Calculated properties

| crystal | symmetry | system | experiment | functional | remark | result |
|---|---|---|---|---|---|---|
| Mg2PH | P-6m2 | at 6 gigapascals | - | PBEsol | - | theoretical E_g^dir 2.977 eV |
| ScInGa2O6 | P-3m1 | - | - | PBE | - | unit-cell parameter a 3.349 Å; length of lattice vector c 12.04 Å; density 5.611 g/cc; mean nearest-neighbour distance 2.005 Å; d_min(O–first shell) 1.934 Å; maximum first-shell bond length around oxygen 2.214 Å |
| CuZr | Pm-3m | - | - | LDA | - | average volume per atom 16.3 A^3/atom |
| Hf3Ge3Si6N16 | P1 | - | - | r2SCAN | - | average volume per atom 12.3 A^3/atom |
| SnSi7Ge8 | Cm | - | - | PBE | - | d_min(Ge–first shell) 2.393 Å; maximum first-shell bond length around germanium 2.639 Å |
| In2CrF4 | I4/mmm | - | - | LDA+U | - | electronic DOS in a window of about ±0.2 eV centered on the Fermi energy 0.258 states/eV per atom; degree of spin polarisation around E_F 28.88 %; highest spin moment of any atom 2.884 Bohr magnetons |
| KYTi2O6 | P4/mmm | at 3 gigapascals | - | PBE | doubtful | average electron effective mass 0.58 m_0 |
| Cu2ClF | P4/mmm | - | - | AM05 | - | average volume per atom 13.6 A^3/atom |
| SrAl2Si2 | P-3m1 | - | - | PW91 | - | average volume per atom 22.8 A^3/atom |
| In2TeSe | - | sheet, -3% biaxial strain in its plane | - | PBEsol | - | theoretical E_g^dir 1.058 eV |
| LiC | Immm | biaxially strained by +2% in the (010) plane | unstrained LiC (Immm): highest zone-centre phonon 1872 cm⁻¹ (powder, Raman at room temperature) | PBEsol | without LO-TO splitting | highest Γ-point phonon frequency 1886 cm^-1 |
| CuCl (cuprous chloride) | I41/amd | +0.8% [100] uniaxial strain | unstrained CuCl (P63mc): volume 21.25 Å³/atom (diffraction) | PBEsol | - | average volume per atom 20.3 A^3/atom |
| t-hafnium dioxide | - | at 15 gigapascals | HfO2 (phase not stated) at ambient pressure: band gap 5.9 eV | HSE06@PBE | - | theoretical electronic band gap 6.36 eV |
| LaNiBN | P4/nmm | - | - | r2SCAN | - | electronic DOS in a window of about ±0.2 eV centered on the Fermi energy 0.435 states/eV per atom |
| Hg2SeTe | R3m | at 1.5 gigapascals | - | PBE+D3 | - | theoretical electronic band gap 0.00 eV |
| PdPt3Ge2Si2 | Pm | - | - | PBE | - | d_avg (Pt site to first-shell neighbours) 2.708 Å |
| Ta2Al3C4 | P63/mmc | +2% biaxial strain in the (11-20) plane | - | MACE-MPA-0 (machine-learned potential) | - | strain-induced change in total energy 10.94 meV per atom; ⟨σ_∥⟩ (tension positive) 7.553 GPa |
| Cd4SeTe3 | P1 | ordered Cm structure with 42% unlike-atom pairs | - | PBEsol | - | unit-cell parameter a 4.519 Å; lattice parameter b 7.818 Å; length of lattice vector c 8.666 Å; density 5.790 g/cc; mean nearest-neighbour distance 2.728 Å |
| InBAsSb | P3m1 | - | - | PBE+D3 | doubtful | elastic tensor component C44 29.91 GPa; Poisson's ratio (Voigt–Reuss–Hill average) 0.260; calculated Vickers hardness (empirical relation) 5.736 GPa; longitudinal acoustic velocity (polycrystalline average) 4.488 km/s; speed of sound (shear waves, polycrystal) 2.558 km/s; θ_D from elastic constants 297.4 K |
| MoTe2 | - | sheet | - | revPBE | - | electron affinity 3.74 eV |
| ZrTaW2Si8 | C222 | -3% uniaxial strain along [100] | - | WC | - | theoretical electronic band gap 0.00 eV |
| ZnSn3O4 | P4/mmm | - | - | MACE-MPA-0 (machine-learned potential) | - | lowest zone-centre optic mode frequency (negative when imaginary) -242.1 cm^-1 |
| Cu2SnMoSe6 | R3 | using the Cu2SnMoS6 cell parameters | - | PBE | - | mean nearest-neighbour distance 2.415 Å; d_avg (Se site to first-shell neighbours) 2.400 Å |
| Sr2Sn2O5Te | I422 | at 2 gigapascals | - | r2SCANh | doubtful: the k-points may have missed a band edge, or a crossing of bands | theoretical E_g^dir 0.233 eV |